Simulation summary

DFT-r2SCAN predicts that InCu3La3 [Cmcm, No. 63] has an electrons per atom (filled shells, In 5s) of 1.2, a band centre from the Fermi level (filled shells, In 5s) of -5.65 eV, an electrons per atom (filled shells, In 5p) of 2.5 and a band centre from the Fermi level (filled shells, In 5p) of -1.74 eV.
DFT-r2SCAN predicts that Dy3FeGaSe7 [P63] has a volume of 23.4 Å³/atom. In the lab, it shows a volume of 23.07 Å³/atom (293 K, diffraction).